r2SCAN run on monoclinic Na2Si3P3 [C2/m, No. 12] finished: n-type DOS effective mass = 2.8 m0, electron effective density of states (Nc) at room temperature = 1.1e+20 cm^-3, energy distance from the lowest conduction band to the next = 0.01 eV, mh* = 0.73 m0, valence-band density-of-states effective mass = 2.6 m0, Nv at room temperature = 1.1e+20 cm^-3
r2SCAN run on monoclinic Ag2RbF5 [C2/c, No. 15] finished: convex hull distance ΔE_hull = 41 meV atom⁻¹, cohesive energy per atom = 3.11 eV per atom, density = 4.62 g/cc
r2SCAN+U run on Ni7(PO4)6 [P-1] finished: E_form = -1.9 eV per atom
r2SCAN run on ZrFe6Al6 [Immm] finished: average volume of zirconium atoms by Bader partitioning = 14.8 Å3, average volume of iron atoms by Bader partitioning = 17.0 Å3, average volume of aluminum atoms by Bader partitioning = 10.2 Å3
r2SCAN+rVV10 run on trigonal SnLiKBr6 [P-31c, No. 163] finished: abs(CQ) for Li = 0.0079 MHz, frequency of the uppermost Li NQR line = 0.0039 MHz, electric field gradient Vzz at Sn = -0.46 ×10²¹ V/m², Sn-site field-gradient asymmetry parameter = 0.00, electric field gradient Vzz at Br = 37.7 ×10²¹ V/m², Br-site field-gradient asymmetry parameter = 0.20
r2SCAN run on orthorhombic Al9Pt3Ca2 [Cmcm, No. 63] finished: closest Pt–Al contact distance = 2.57 Å, closest Ca–Al contact distance = 3.04 Å
r2SCAN run on La2Ag3InAl4 [P-4m2] finished: unscreened intraband plasma energy = 4.50 eV, unscreened plasma energy (minimum over polarisation directions) = 3.40 eV, position of the lowest plasmon resonance = 12.25 eV, localized surface plasmon resonance quality factor −ε1/ε2 at 633 nm = 0.00, solar absorptance αs (opaque) = 42 %, luminous transmittance of a 10 nm thick film = 25 %
r2SCAN run on orthorhombic Ba2SiN2 [Cmce, No. 64] finished: stiffness matrix element C44 = 20.2 GPa, stiffness matrix element C55 = 8.8 GPa, stiffness matrix element C66 = 21.3 GPa
r2SCAN+U run on orthorhombic In8Ni2BaO15 [Cmc21, No. 36] finished: hole eff. mass (b direction) = 15 m0, hole effective mass along the c axis = 17 m0, hole effective mass along the a axis = 18 m0
r2SCAN+rVV10 run on rhombohedral GdLiTe2 [R-3m, No. 166] finished: E(VB) − E(VB−1) in the spin channel of the valence-band maximum = 0.01 eV
r2SCAN run on orthorhombic BeTlB3O6 [Pna21, No. 33] finished: computed minimum vertical gap between the valence and conduction bands = 4.88 eV, computed band gap with SOC = 4.37 eV
r2SCAN+rVV10 run on triclinic C12H14O2S [P-1, No. 2] finished: E_form = -0.2 eV per atom
r2SCAN run on FePd2Au [P4/mmm] finished: average Bader charge of Fe = 0.87 e, average Bader charge of Pd = -0.22 e, average Bader charge of Au = -0.43 e
r2SCAN run on Y3NiGa3Ge2 [P-62m] finished: elastic shear modulus = 49.5 GPa, Young modulus = 125 GPa, Poisson's ratio (μ) = 0.26, density = 6.53 g/cc, bulk modulus −V(∂P/∂V) = 87.9 GPa, universal anisotropic index = 1.1
r2SCAN+U run on trigonal PuAgTlBr6 [P-31c, No. 163] finished: closest Pu–Br contact distance = 2.78 Å, closest Ag–Br contact distance = 2.88 Å, closest Tl–Br contact distance = 3.29 Å
r2SCAN+rVV10 run on triclinic P2S7 [P-1, No. 2] finished: CBM effective mass = 1.70 m0
HSE06 run on rhombohedral Sn2Ag2Mg2Ba [R-3m, No. 166] finished: computed Eg = 0.0 eV
r2SCAN run on trigonal TiNpTlO6 [P312, No. 149] finished: computed smallest same-k valence-to-conduction gap with SOC = 0.77 eV
r2SCAN run on orthorhombic PbCd2Cs4Ge [Amm2, No. 38] finished: atomic volume = 45 A^3/atom
r2SCAN run on orthorhombic GaAuLa2 [Amm2, No. 38] finished: ε1 at 633 nm = -4.5, Im(ε) at 633 nm = 18
r2SCAN run on tetragonal Sn8Mg4Ba [I4/mmm, No. 139] finished: E_form = -0.1 eV per atom
r2SCAN+rVV10 run on orthorhombic Sm(HSeO3)(SeO3)·2H2O [P212121, No. 19] finished: number of 2p electrons per oxygen atom in filled states = 4.9, occupied O 2p band centre relative to the VBM = -2.76 eV
r2SCAN run on beta-tridymite silica finished: elastic shear modulus = 57.5 GPa, Young modulus = 154 GPa, Poisson's ratio (μ) = 0.34, density = 1.97 g/cc, bulk modulus −V(∂P/∂V) = 158 GPa, universal anisotropic index = 0.23; vs lab value: density = 2.2 g/cm³ (high tridymite, high-temperature form); SiO2 (amorphous): Poisson's ratio = 0.17; SiO2 (amorphous, fused quartz): Young's modulus = 73 GPa; SiO2 (quartz, P3121): shear modulus = 29.47 GPa (single crystal, AT-cut plate, thickness-shear mode); SiO2 (rutile-type (stishovite), P42/mnm): bulk modulus = 302 GPa (ultrasonic interferometry)
r2SCAN run on orthorhombic PtRh5Hf2 [Pbam, No. 55] finished: ε2 at 3 eV excluding the intraband (Drude) term = 26, ε2 at 5 eV excluding the intraband (Drude) term = 11
r2SCAN run on tetragonal IrRh3Sr2Ge4 [P-4m2, No. 115] finished: electronic DOS at the Fermi energy = 0.25 per eV per atom
r2SCAN+rVV10 run on hexagonal IrLa6Te2 [P-62m, No. 189] finished: computed Eg = 0.0 eV
r2SCAN run on tetragonal Pt4Ni5 [I4/mmm, No. 139] finished: nearest-neighbour spacing d(Ni–Ni) = 2.51 Å, closest Ni–Pt contact distance = 2.62 Å
r2SCAN+rVV10 run on Rb8Sb2Po [Immm] finished: number of 6p electrons per polonium atom in filled states = 5.3, occupied Po 6p band centre relative to the VBM = -1.88 eV
r2SCAN+rVV10 run on rhombohedral SnBi2BaS6 [R3, No. 146] finished: ab-plane effective electron mass = 1.2 m0, me*[001] = 1.1 m0
r2SCAN run on cubic Ru4Ca3Ge4 [I-43m, No. 217] finished: electric field gradient Vzz at Ca = -5.91 ×10²¹ V/m², Ca-site field-gradient asymmetry parameter = 0.00, abs(CQ) for Ca = 5.83 MHz, frequency of the uppermost Ca NQR line = 1.25 MHz, electric field gradient Vzz at Ru = -4.40 ×10²¹ V/m², Ru-site field-gradient asymmetry parameter = 0.00
r2SCAN run on monoclinic NiMg2Ge2 [C2/m, No. 12] finished: wavelength of the dip in reflectivity = 610 nm, R_min at the reflectivity dip = 46 %
r2SCAN run on monoclinic MnCuKS3 [P21/m, No. 11] finished: abs(CQ) for Cu = 10.2 MHz, frequency of the uppermost Cu NQR line = 5.81 MHz, electric field gradient Vzz at Mn = -1.10 ×10²¹ V/m², Mn-site field-gradient asymmetry parameter = 0.71, abs(CQ) for Mn = 8.75 MHz, frequency of the uppermost Mn NQR line = 2.43 MHz